When Pb substituting for In (4-fold site) in InBr2 (Pnna) (1 in 16) is calculated with TM, the theoretical max. energy gap near E_F is 1.881 eV and the theoretical energy of the lowest unoccupied state relative to the highest occupied state is 0.000 eV.
When Pb substituting for Zn in zinc-blende ZnSe (F-43m) (6.25% Pb) is calculated with DSH, the theoretical max. energy gap near E_F is 2.050 eV and the theoretical energy of the lowest unoccupied state relative to the highest occupied state is 2.050 eV. Experimentally, undoped ZnSe (zincblende, F-43m) has a band gap of 2.71 eV (300 K).
When Li₂MnBr₅ (Cm) is calculated with HSE06, the theoretical max. energy gap near E_F is 2.135 eV, the theoretical energy of the lowest unoccupied state relative to the highest occupied state is 1.676 eV and the largest single-site spin moment (m_max) is 4.014 μB.
When Br replacing Cl (site 5 of 5) in Li₄CuCl₅ (R3m) (6.67% Br) is calculated with mTASK, the theoretical max. energy gap near E_F is 3.418 eV and the theoretical energy of the lowest unoccupied state relative to the highest occupied state is 3.418 eV.
When HfSnO₄ (Pmmm) is calculated with GGA-PBEsol, the theoretical max. energy gap near E_F is 1.981 eV and the theoretical energy of the lowest unoccupied state relative to the highest occupied state is 1.981 eV.
When Na replacing Ag in Ag₃SO₄F (P4̄3m) (1 in 12) is calculated with r2SCAN0, the theoretical max. energy gap near E_F is 3.770 eV and the theoretical energy of the lowest unoccupied state relative to the highest occupied state is 3.770 eV.
When Cd₆SSe₂Te₃ (Cm) is calculated with M08-HX, the theoretical max. energy gap near E_F is 3.574 eV and the theoretical energy of the lowest unoccupied state relative to the highest occupied state is 3.574 eV.
When Ru replacing vanadium in kagome-staircase nickel orthovanadate (1 in 4) is calculated with HISS, the theoretical max. energy gap near E_F is 2.388 eV, the theoretical energy of the lowest unoccupied state relative to the highest occupied state is 2.388 eV, the net spin magnetic moment per cell is 11 μB and the largest single-site spin moment (m_max) is 1.759 μB. In experiments on undoped Ni3V2O8 (Kagome staircase, commensurate antiferromagnetic state, Cmce), the band gap is 2.35 eV (single crystal, 1.6 K, optical absorption).
We ran B3LYP on K₂BaMnV₂O₈ (P3̄m1) and found that its theoretical max. energy gap near E_F is 4.290 eV, its theoretical energy of the lowest unoccupied state relative to the highest occupied state is 4.290 eV and its largest single-site spin moment (m_max) is 4.408 μB.
We ran r2SCAN+D3(BJ) on a neutral Li-on-La antisite in LiLa₂RuO₆ (P2₁/c) (40-atom cell) (remark: not the ground state) and found that its theoretical max. energy gap near E_F is 0.575 eV and its theoretical energy of the lowest unoccupied state relative to the highest occupied state is 0.000 eV.
When Al₂PAs (R3m) is calculated with HSE06, the theoretical max. energy gap near E_F is 1.964 eV and the theoretical energy of the lowest unoccupied state relative to the highest occupied state is 1.964 eV.
When a neutral Ta-on-Sc antisite in scandium tantalate (P2/m) (24-atom cell) is calculated with optB88-vdW, the theoretical max. energy gap near E_F is 3.517 eV and the theoretical energy of the lowest unoccupied state relative to the highest occupied state is 0.000 eV.